We ran HSE06 on a slab model of the (100) surface of YNiSiN (around 7 Å in thickness, indices relative to the ordered structure's axes) and found that its calculated energy band gap is 0.0 eV. We ran PBEsol+DMFT on a (001) film of Ti2Co7 (about 12 Å thick) and found that its calculated energy band gap is 0.0 eV. We ran HISS on a slab model of the (100) surface of scandium nickel carbide ScNiC2 (roughly 8 Å in thickness, outermost Ni sites occupied by Cu) and found that its calculated energy band gap is 0.0 eV. We ran HSE06 on the (110) surface of RuPdAs [F-43m] (10.1 Å film) and found that its calculated energy band gap is 0.0 eV. We ran HSE06 on La6ZnIn intermetallic [#139] and found that its calculated energy band gap is 0.0 eV. When the (1 0 0) surface of KNaGdTaO5 [#129] (8.5 Å thick) is calculated with PBEsol, the calculated energy band gap is 2.6 eV. When the hafnium zirconium oxide Hf3ZrO8 [#121] is calculated with HSE06, the calculated energy band gap is 6.1 eV. We ran HSEsol on Sb2SSe2 [#166] and found that its calculated energy band gap is 0.3 eV. As measured, Sb2SSe2 (alloy, Pnma) has a band gap of 1.25 eV (nanostructure, optical absorption). We ran PBEsol on Pd6AgBi [P4/mmm] and found that its calculated energy band gap is 0.0 eV. When the (010) surface of CsBF4 [Pnma] (8.7 Å film) is calculated with r2SCAN+D3(BJ)-ATM+SOC, the calculated energy band gap is 7.9 eV. We ran PBEsol on the (1 0 0) surface of CaHfIr intermetallic [#129] (4.5 Å thick) and found that its calculated energy band gap is 0.0 eV. When Rb2Na2Cu2SbP [#6] is calculated with r2SCANh, the calculated energy band gap is 1.0 eV.